First-principles data

## Zr<sub>6</sub>Ti<sub>4</sub>AgPd (I4/mmm)
r²SCAN results
calculated energy gap: 0.00 eV

## Ag<sub>2</sub>Al (Cmmm)
r²SCAN results
density of states within about 0.2 eV of the Fermi energy: 0.242 states/eV per atom

## InAl4N5 (Imm2), -3% biaxial strain in the (001) plane
PET-MAD-S 1.6 (machine-learned potential) results
average lattice thermal conductivity at 300 K: 88.59 W/(m K)
directionally averaged lattice thermal conductivity at 300 K without isotope scattering: 88.98 W/(m K)

## Y<sub>2</sub>ZnSi<sub>2</sub> (Immm)
r²SCAN+D3(BJ)-ATM results
density of states within about 0.2 eV of the Fermi energy: 0.627 states/eV per atom

## BaMgTiSe4 (P4/nbm)
SevenNet-0 (machine-learned potential) results
C<sub>44</sub>: 6.96 GPa
Hill-averaged Poisson ratio: 0.306
v<sub>L</sub> (polycrystal): 2.874 km s⁻¹
speed of sound (shear waves, polycrystal): 1.520 km s⁻¹
Debye temperature from elastic constants: 159.1 K

## Be<sub>5</sub>Cu (F-43m)
LDA results
bulk modulus: 142 GPa

## Hf2IrCo3 (R-3m)
HSE06 results
remark: doubtful: the cells may be in different spin or electronic states, so their differences needn't come from the stated change
mean atomic volume: 15.1 Å³/atom

## Sc2NiAs (Amm2), -2% biaxial strain in the (001) plane
HSE06 results
calculated energy gap: 0.00 eV

## CdHg<sub>4</sub>Se<sub>2</sub>Te<sub>3</sub> (R3m)
LDA results
mean atomic volume: 31.5 Å³/atom

## In<sub>2</sub>AlBAs<sub>4</sub> (Amm2), (001) biaxial strain, ε = +1.5%
r²SCAN+rVV10 results
total energy per atom referenced to zero strain: 3.356 meV/atom
mean in-plane normal stress in the tension-positive convention: 1.544 GPa

## SrGeP (P4/nmm)
MACE-MPA-0 (machine-learned potential) results
mean atomic volume: 26.8 Å³/atom

## MgVO3 (Cmcm), +1.6% biaxial strain in the (100) plane
PBEsol results
mean atomic volume: 14.2 Å³/atom
experiment: unstrained MgVO3 (Cmmm): volume 13.88 Å³/atom (diffraction)

## HfNbAsP (P-6m2)
PBEsol results
formation energy from the elements: -1.02 eV atom⁻¹

## Ru<sub>2</sub>CoAl<sub>3</sub> (P4/mmm)
PBEsol results
density of states within about 0.2 eV of the Fermi energy: 0.673 states/eV per atom
G<sub>VRH</sub>: 114.0 GPa
Young's modulus (Voigt–Reuss–Hill average): 289.2 GPa
C<sub>11</sub>: 319.1 GPa
C<sub>12</sub>: 148.4 GPa
C<sub>13</sub>: 150.5 GPa

## Al<sub>2</sub>CO (R-3m)
PBEsol results
bulk modulus: 194 GPa

## NiAs-type MgSe (P6<sub>3</sub>/mmc)
PBEsol results
mean atomic volume: 20.3 Å³/atom